Formula, Space group, System, Theory, Result, experimental value
TiZrO4, I-4m2, +1% isotropic strain within the (001) plane, GGA-PBE, V/N 13.2 Å3/atom, -
Sc2In3AlN6, Cm, -1.2% biaxial strain in the (001) plane, MACE-MPA-0 (machine-learned potential), E_strained − E_unstrained 2.604 meV per atom; mean in-plane stress (negative in compression) -3.173 GPa, -
TiZrSr2O6, P4/mmm, -, GGA-PBE, calculated minimum vertical band gap 2.109 eV, -
CsCl-type CsBr, Pm-3m, +2.4% biaxial strain in the (110) plane, GLLB-SC, calculated minimum vertical band gap 8.155 eV, unstrained CsBr (Pm-3m): band gap 7.3 eV
Ga2MnS4, -, "two-dimensional (2D) nanosheet, biaxial in-plane strain ε = +2.25%", GGA-PBE, average nearest-neighbor distance 2.365 Å; thickness between the outermost atoms 9.017 Å; shortest Mn–neighbor distance in the first coordination shell 2.329 Å; d_max from Mn to its first coordination shell 2.439 Å, -
Ni5Co4Pd, P4/m, -, MACE-MPA-0 (machine-learned potential), V/N 11.6 Å3/atom, -
wurtzite CdS, P63mc, -, MACE-MPA-0 (machine-learned potential), V/N 26.3 Å3/atom, volume 25.12 Å³/atom (diffraction)
TiGeSi, C2/c, -0.8% isotropic strain within the (001) plane, GGA-PBEsol, mean density of states in a window of roughly ±0.2 eV centred on E_F 0.361 states/eV per atom; E_strained − E_unstrained 2.322 meV per atom; mean in-plane stress (negative in compression) -2.603 GPa, -